Simulation summary

γ-GaSe (R3m), sheet, 1 layer by optB88-vdW → theoretical smallest direct gap 2.141 eV [experiment: GaSe (R3m): band gap = 3.5 eV (film, doped, 1 layer, 77 K, Scanning tunnelling spectroscopy)]
rhombohedral GeSb2Se4 (R3m), 2D form, 1 monolayer by HSEsol → theoretical smallest direct gap 0.605 eV
rhombohedral Al2O3 (alumina) (R-3), (11-20) surface, t_film = 4.8 Å by PBE0@PBE → theoretical smallest direct gap 6.068 eV [experiment: bulk Al2O3 (R-3c): band gap = 8.8 eV]
alpha-cristobalite-like CO2 (P41212) by BLYP → theoretical smallest direct gap 6.822 eV
diamond cubic silicon (Fd-3m) by DFT-PBE → theoretical smallest direct gap 2.558 eV [experiment: smallest direct gap = 3.37 eV (0 K, at Gamma point)]
orthorhombic tridymite (silica) (C222_1), (1 1 0) surface, t_film = 4.4 Å by HSE06@PBE → theoretical smallest direct gap 7.402 eV [experiment: bulk SiO2 (P42/mnm): optical gap = 8.75 eV (single crystal, 290 K, optical absorption threshold)]
corundum-type gallium oxide by DFT (LDA) → theoretical smallest direct gap 2.919 eV [experiment: smallest direct gap = 5.3 eV (α (corundum))]
(0 1 0) anosovite-type tantalum(V) nitride surface, t_film = 10.2 Å by HSE06@PBE → theoretical smallest direct gap 2.587 eV